First-principles data

AlSeCl [C2/m] | r²SCAN | r2SCAN band gap before spin-orbit correction: 3.80 eV
Cs$_2$KNbTe$_4$ [I$\bar{4}$2m] | r²SCAN | r2SCAN band gap before spin-orbit correction: 1.40 eV
Sr$_2$AlGeAs [P2$_1$/m] | r²SCAN | r2SCAN band gap before spin-orbit correction: 0.35 eV
C$_{16}$H$_{19}$BrN$_2$O$_2$ [P2$_1$] | r²SCAN | r2SCAN band gap before spin-orbit correction: 3.25 eV
Rb5NpO6 [C2/m] | r²SCAN | r2SCAN band gap before spin-orbit correction: 1.57 eV
Na2SrBiH [P4/mmm] | r²SCAN | r2SCAN band gap before spin-orbit correction: 0.56 eV
Rb$_3$AsS$_4$ [I$\bar{4}$3m] | r²SCAN | r2SCAN band gap before spin-orbit correction: 2.53 eV
monohydrocalcite (CaCO$_3$·H$_2$O) | r²SCAN | r2SCAN band gap before spin-orbit correction: 6.16 eV
RbAuH$_2$ [I4/mcm] | r²SCAN | r2SCAN band gap before spin-orbit correction: 1.79 eV
HfZrO4 [Cmmm] | r²SCAN | r2SCAN band gap before spin-orbit correction: 4.20 eV
chalcopyrite MgSiP2 [I-42d] | r²SCAN | r2SCAN band gap before spin-orbit correction: 1.62 eV; vs observed: band gap = 2.34 eV (chalcopyrite, UV-vis-NIR transmittance)
Ba$_2$Te$_3$O$_{10}$ [C2/m] | r²SCAN | r2SCAN band gap before spin-orbit correction: 0.68 eV
GaSnO$_2$F [P4mm] | r²SCAN | r2SCAN band gap before spin-orbit correction: 2.57 eV
C$_{20}$H$_{12}$ClFO$_2$S [P$\bar{1}$] | r²SCAN | r2SCAN band gap before spin-orbit correction: 2.57 eV
AlPaTiO$_6$ [P$\bar{3}$1c] | r²SCAN | r2SCAN band gap before spin-orbit correction: 3.19 eV
MgNb$_2$O$_4$ [Pbcm] | r²SCAN | r2SCAN band gap before spin-orbit correction: 1.49 eV
Cs$_2$TiSe$_3$ [C2/m] | r²SCAN | r2SCAN band gap before spin-orbit correction: 1.42 eV
C$_{14}$H$_{16}$N$_2$O$_2$S$_4$ [P2$_1$/c] | r²SCAN | r2SCAN band gap before spin-orbit correction: 2.06 eV
Ag$_2$BeSnS$_4$ [I$\bar{4}$2m] | r²SCAN | r2SCAN band gap before spin-orbit correction: 0.79 eV
C$_{15}$H$_{11}$IO$_4$ [P$\bar{1}$] | r²SCAN | r2SCAN band gap before spin-orbit correction: 2.93 eV
SrSn$_3$S$_4$ [Pm] | r²SCAN | r2SCAN band gap before spin-orbit correction: 0.90 eV
MgBaB2O5 [P21/c] | r²SCAN | r2SCAN band gap before spin-orbit correction: 5.35 eV
C$_6$H$_4$BO$_2$Cl [C2/c] | r²SCAN | r2SCAN band gap before spin-orbit correction: 3.78 eV
K$_3$CrO$_3$F$_3$ [R3] | r²SCAN | r2SCAN band gap before spin-orbit correction: 2.79 eV
SrYSe2F [P4/nmm] | r²SCAN | r2SCAN band gap before spin-orbit correction: 0.38 eV
KHI [R3m] | r²SCAN | r2SCAN band gap before spin-orbit correction: 5.07 eV
CaMgS$_2$ [P4/mmm] | r²SCAN | r2SCAN band gap before spin-orbit correction: 2.82 eV
NaMg$_2$RhH$_8$ [P$\bar{3}$m1] | r²SCAN | r2SCAN band gap before spin-orbit correction: 2.00 eV
SrCuScTe$_3$ [P2$_1$/m] | r²SCAN | r2SCAN band gap before spin-orbit correction: 0.38 eV
demicheleite-(I) (BiSI) | r²SCAN | r2SCAN band gap before spin-orbit correction: 2.10 eV; vs observed: optical gap = 1.56 eV (light polarised E parallel to c)
α-MgAgSb | r²SCAN | r2SCAN band gap before spin-orbit correction: 0.24 eV; vs observed: band gap = 0.16 eV (estimate from experiment)
Cs$_3$Y$_2$Br$_9$ [R$\bar{3}$c] | r²SCAN | r2SCAN band gap before spin-orbit correction: 4.37 eV